- scandium yttrium aluminum nitride Sc3YAl2N6 in P-3m1: r2SCAN meta-GGA directionally averaged hole effective mass (harmonic mean) 0.445 mₑ
- Ag2 Ba2 F2 Se1 Te1 in P4mm, +1.5% (100) biaxial strain: optB88-vdW theoretical lowest direct bandgap 1.126 eV
- cesium magnesium zinc antimonide CsMgZn3Sb3 in Pmm2, same cell size and shape as CsMgZn3As3: r2SCAN meta-GGA average nearest-neighbor distance 2.761 Å, mean first-shell distance at the Sb site 2.690 Å
- magnesium zinc oxide MgZn2O3 in I-4m2: r2SCAN meta-GGA lattice parameter a 3.236 Å, cell length c 13.56 Å, mass density 4.748 g cm⁻³, average nearest-neighbor distance 1.970 Å, shortest O–neighbor distance in the first coordination shell 1.962 Å, distance from O to its farthest first-shell neighbor 1.982 Å
- Br2 Cl1 H1 Rb4 in P2/m: DFT (PBEsol) atomic volume 36 Å³ per atom
- Ag2ScInS4 in I-4, +3.6% shear strain between [001] and [100]: PBEsol0+SOC theoretical lowest direct bandgap 3.240 eV
- rhombohedral perovskite LaCuO3, [0001] axis strained uniaxially by +2.4%: AM05 theoretical energy gap 0.0 eV
- ordered Sc0.5In0.5N in I4_1/amd: BLYP effective mass of electrons 0.20 mₑ
- zirconium tantalum tin sulfide ZrTaSnS6 in P3m1, same cell size and shape as ZrTaSnSe6: SOGGA near-Fermi-level density of states (DOS, window half-width ≈ 0.2 eV) 0.332 states/eV per atom
- Ag2 Pb1 S1 Te2 in Cmc2_1: PET-OMat-S (machine-learned potential) (remark: without LO-TO splitting) highest-frequency Γ mode without LO–TO splitting 214 cm^-1
- magnesium cadmium tin sulfide MgCdSnS3 in P3m1, -0.5% (11-20) biaxial strain: r²SCAN+D3(BJ) E(ε) − E(0) 0.424 meV per atom, average of the two in-plane principal stresses (tension taken as positive) -0.662 GPa
- Al1 B2 Ga1 In2 P6 in P1: r2SCAN meta-GGA lattice parameter a 6.484 Å, b 6.487 Å, cell length c 6.549 Å, mass density 3.969 g cm⁻³, average nearest-neighbor distance 2.152 Å
- Ta-Ir-Pt-Al compound TaIrPtAl in R3m: MACE-MPA-0 (machine-learned potential) (remark: doubtful: it relaxed to a cell whose proportions differ from the given one's by over 8%) formation energy -0.6 eV/atom
- Cd2Hg2ZnS5 in R3m: SCAN+rVV10 theoretical lowest direct bandgap 0.442 eV
- Mo2GaC in P-6m2: HSE06 hybrid DFT (remark: without LO-TO splitting) highest-frequency Γ mode without LO–TO splitting 682 cm^-1
- L12 Pd3Sn, -1.5% (111) biaxial strain: DFT (PBEsol) atomic volume 15 Å³ per atom; vs measured: unstrained Pd3Sn (Pm-3m): volume = 15.61 Å³/atom (diffraction)
- Al2 Bi1 In2 P3 in Amm2: HISS theoretical lowest direct bandgap 1.011 eV
- W-Co-Al compound WCo2Al3 in P4/mmm: PET-OMAD-S (machine-learned potential) (remark: without LO-TO splitting) highest-frequency Γ mode without LO–TO splitting 398 cm^-1
- ordered In0.6Al0.4P in I-4m2: rev-vdW-DF2 directionally averaged hole effective mass (harmonic mean) 0.226 mₑ
- Ti-Ru-Pt-Al compound Ti2Ru3PtAl2 in P4/mmm: DFT (PBEsol) formation energy -0.8 eV/atom
- vanadium silicide V5Si in Cmmm: PET-OMat-S (machine-learned potential) frequency of the lowest Γ-point optical mode (negative values denote imaginary frequencies) 154.5 cm^-1
- In2ZnGeN4 in I-4: TASK theoretical energy gap 1.2 eV
- lutetium scandium bismuth telluride Lu5ScBi3Te3 in Cm: r2SCAN meta-GGA atomic volume 28 Å³ per atom
- Be3 Mg5 S6 Se2 in P3m1: MACE-MPA-0 (machine-learned potential) atomic volume 21 Å³ per atom